S2 Tl1 Y1 (R3̄m) by RPBE => computed bandgap 1.61 eV
Br1 Cl1 Li2 (R3̄m) by HSE06@PBE => computed bandgap 6.12 eV
Be4 Br3 I5 (P1), at 1.5 GPa by PBE+D3(BJ) => computed bandgap 3.89 eV
HfTaMo2 (P4/mmm) by PBE => computed bandgap 0.00 eV
Mg1 O2 Zn1 (R3m) by PBE0 => computed bandgap 3.90 eV; vs lab value: Mg1 O2 Zn1 (alloy, P63mc): band gap = 4.5 eV (film)
Ge1 O8 Si1 Sn2 (P1), -0.8% biaxial strain in the (010) plane by PBEsol => computed bandgap 2.60 eV
Pb4Mg2Se4TeS (Amm2) by PBEsol => computed bandgap 0.53 eV
InAl3P4 (P3m1) by LDA => computed bandgap 1.36 eV